{"compound": "L10 CoPd", "method": "r²SCAN", "volume [Å³/atom]": 13.1}
{"compound": "La2Be2GeO7", "space_group": "P-421m", "method": "r²SCAN", "volume [Å³/atom]": 12.2, "measured": "volume 12.26 Å³/atom (diffraction)"}
{"compound": "tetragonal LaNiBiO", "space_group": "No. 129", "method": "GGA-PBEsol", "volume [Å³/atom]": 19.4}
{"compound": "monoclinic Ca₂GaSnN", "space_group": "No. 11", "method": "r²SCAN", "volume [Å³/atom]": 21.5}
{"compound": "tetragonal AcSnO", "space_group": "No. 129", "method": "rev-vdW-DF2", "volume [Å³/atom]": 25.3}
{"compound": "Sc5GaS4", "space_group": "I4/m", "method": "r²SCAN", "volume [Å³/atom]": 18.4}
{"compound": "orthorhombic Sc₃AsS", "space_group": "No. 62", "method": "GGA-PBEsol", "volume [Å³/atom]": 18.5}
{"compound": "monoclinic Ca₂InAsN₄", "space_group": "No. 4", "method": "HSE", "volume [Å³/atom]": 14.3}
{"compound": "monoclinic La₃Si₂O", "space_group": "No. 15", "method": "r²SCAN", "volume [Å³/atom]": 25.3}
{"compound": "Zr3TiN4", "space_group": "R-3m", "method": "r2SCAN+rVV10", "volume [Å³/atom]": 11.4}
{"compound": "rhombohedral MgZnTeS", "space_group": "No. 160", "method": "r2SCAN+rVV10", "volume [Å³/atom]": 25.5}
{"compound": "La2NiRuO6", "space_group": "P21/c", "method": "r²SCAN", "volume [Å³/atom]": 12.3, "measured": "volume 12.25 Å³/atom (diffraction)"}